Computed values

Formula & Space group & Theory & Remark & Result & observed \\
\hline
ZrSiSe & P4/nmm, No. 129 & r2SCAN+rVV10 & - & ΔEf -1.24 eV per atom & - \\
ordered In0.5Ga0.5N & I-42d, No. 122 & phonons at Γ and the response to a field (r2SCAN) & - & zero-frequency dielectric constant ε(0) given to AMSET 12.1; effective polar optical phonon energy ħω_po 78 meV & - \\
orthorhombic PdS2 & Pbca, No. 61 & r2SCAN+rVV10 & - & ΔEf -0.34 eV per atom & formation enthalpy = -81 kJ/mol (298 K, thermochemical tables) \\
BaRuB & P4/nmm, No. 129 & r2SCAN & the magnetic order is undecided & largest atomic magnetic moment 0.10 μB; spontaneous magnetization 0.11 T & - \\